Calculated properties

Within r2SCAN meta-GGA, CoAlRuCu (space group I4/mmm) is found to have a mean atomic volume of 12.5 Å3/atom.

HgCd2MgSe4 (space group No. 121) was studied in r2SCAN meta-GGA, where its mean atomic volume equals 28.3 Å3/atom.

Within r2SCAN+SOC, V2NbHfC4 (space group No. 25) is found to have a mean atomic volume of 10.4 Å3/atom.

Within WC, CdNaKTe2 (space group No. 119) is found to have a mean atomic volume of 32.7 Å3/atom.

Within r2SCAN meta-GGA, Mg2PN3 (space group Cmc21) (+1% biaxial strain in the (100) plane) is found to have a mean atomic volume of 10.9 Å3/atom. When unstrained Mg2PN3 (Cmc21) is measured, the volume is 10.87 Å³/atom (diffraction).

Within HSE06+D3(BJ), PtHfS3Te (space group No. 156) is found to have a mean atomic volume of 21.4 Å3/atom.

half-Heusler SnAuSc was studied in DFT (PBEsol), where its mean atomic volume equals 22.0 Å3/atom. Measurements on SnAuSc (F-43m) find a volume of 22.04 Å³/atom (diffraction).

Cs2SnCl4I2 (space group I4/mmm) was studied in DFT-LDA, where its mean atomic volume equals 31.8 Å3/atom.

CuPd2Pt (space group No. 123) was studied in HSE06 hybrid DFT, where its mean atomic volume equals 14.3 Å3/atom.

Within r2SCAN meta-GGA, Al3NiPtZnZr3 (space group No. 174) is found to have a mean atomic volume of 17.0 Å3/atom.

Within r2SCAN meta-GGA, PtScMg (space group No. 11) is found to have a mean atomic volume of 18.6 Å3/atom.

Within DFT-LDA, In4PAsSb2 (space group No. 121) is found to have a mean atomic volume of 29.8 Å3/atom.